compound; symmetry; system; method; remark; result; lab value
Ru2VZn; P4/mmm, #123; -; DFT-HSE06; -; enthalpy of formation -0.4 eV per atom; -
MoPt2; Immm; -1.6% biaxial strain in the (100) plane; OFR2; -; average volume per atom 15 Å^3/atom; unstrained MoPt2 (Immm): volume 14.77 Å³/atom (diffraction)
BrGaS; C2/m, #12; -; PET-OMat-S+D3(BJ) (machine-learned potential); -; "arithmetic mean of the Voigt and Reuss shear moduli 10.59 GPa; VRH-averaged elastic modulus E 26.40 GPa; Hill-averaged Poisson ratio 0.247"; -
ordered ZnSe0.75Te0.25; P3m1, #156; -; PET-MAD-S 1.6 (machine-learned potential); -; "C44 23.69 GPa; Hill-averaged Poisson ratio 0.289; polycrystalline P-wave velocity 4.171 km/s; polycrystalline shear wave velocity 2.273 km/s; Debye characteristic temperature from elastic data 261.0 K"; -
InMg2NaS2Se2; Fmm2, #42; -; WC; doubtful: it includes the strain energy of another functional's geometry; energy relative to the composition-weighted average of NaMg2InSe4 and NaMg2InS4 in their I-42m forms 3.318 meV atom⁻¹; -
TaRh2Al; P4/mmm; -; DFT-r2SCAN; -; "unit-cell edge length a 2.885 Å; cell parameter along the c axis 6.920 Å; mass density 11.93 g/cc; mean nearest-neighbour distance 2.624 Å"; -
H5IrSr2; I4mm, #107; +2.4% [001] uniaxial strain; mBEEF; -; "strain energy 1.972 meV atom⁻¹; uniaxial stress σ (positive in tension) 2.051 GPa"; -
beta-N4Si3; P6_3/m, #176; +1% equibiaxial strain in (0001); TPSSh; -; calculated E_g^dir 5.602 eV; unstrained N4Si3 (Fd-3m): band gap 5.05 eV
TiSi4TaC6; P3m1; +2.4% biaxial strain in the (10-10) plane; DFT-PBEsol; doubtful: the average over energy may be far from the value at the Fermi level itself, and can even change the other way; DOS within ~0.4 eV of E_F 0.189 states/eV per atom; -
Fe7MnN2; I4/mmm, #139; -; rev-vdW-DF2; not the ground state; "DOS within ~0.2 eV of E_F 1.165 states/eV per atom; spin polarization near the Fermi level -30.39 %; largest on-site spin moment 2.935 Bohr magnetons"; -
S5Se3Sn3Ta; Pm, #6; -; vdW-DF-cx; doubtful: it includes the strain energy of another functional's geometry; enthalpy of formation -0.6 eV per atom; -
In2Ga2N3Sb; R3m; -; HSE12; -; DOS within ~0.2 eV of E_F 0.176 states/eV per atom; -
InO; I4/mmm, #139; -; DFT-PBEsol; -; calculated bandgap energy 0.5 eV; -
Ca2LaTaO6; C2/m; -; v2-sregTM; -; calculated bandgap energy 3.6 eV; -
Cd8S2Te3Se3; P1; -; Stillinger-Weber (force field); -; average volume per atom 29 Å^3/atom; -
C4Ca3Co; C2/m, #12; -; AM05; -; average volume per atom 15 Å^3/atom; -
CuIn2PSe2; I-4m2, #119; 8 GPa; DFT-PBEsol; -; average volume per atom 22 Å^3/atom; -
zinc-blende AlN; -; +1.5% [001] uniaxial strain; GLLB-SC; -; calculated bandgap energy 5.9 eV; unstrained AlN (zinc blende, F-43m): band gap 5.34 eV (indirect)
Cl6Cs2HgPb; Fm-3m, #225; -; DFT-PBEsol; -; average volume per atom 32 Å^3/atom; -
CaGaRh2Si; I4mm, #107; -; DFT-PBEsol; -; bulk modulus B_0 117 GPa; -
CoNi5Ru4; P2/m, #10; -; MACE-MPA-0 (machine-learned potential); -; "arithmetic mean of the Voigt and Reuss shear moduli 127.1 GPa; VRH-averaged elastic modulus E 323.9 GPa; Γ-point frequency of the computational cell's topmost phonon branch 254.0 cm⁻¹; energy relative to the composition-weighted average of Ru2Co3 and Ru2Ni3 in their R-3m forms 1.886 meV atom⁻¹; Hill-averaged Poisson ratio 0.274; polycrystalline P-wave velocity 6.340 km/s"; -
BaO10Si2Sr5; Fmm2, #42; -3.6% equibiaxial strain in (001); DFT-HSE06; -; calculated bandgap energy 5.3 eV; -
CdI6Pb2; P-31m, #162; 3 GPa; DFT (LDA); without LO-TO splitting; highest Γ-point phonon frequency 143 cm⁻¹; -
AsP2Sc4Te; Cmmm, #65; -; DFT-HSE06; -; DOS within ~0.2 eV of E_F 0.227 states/eV per atom; -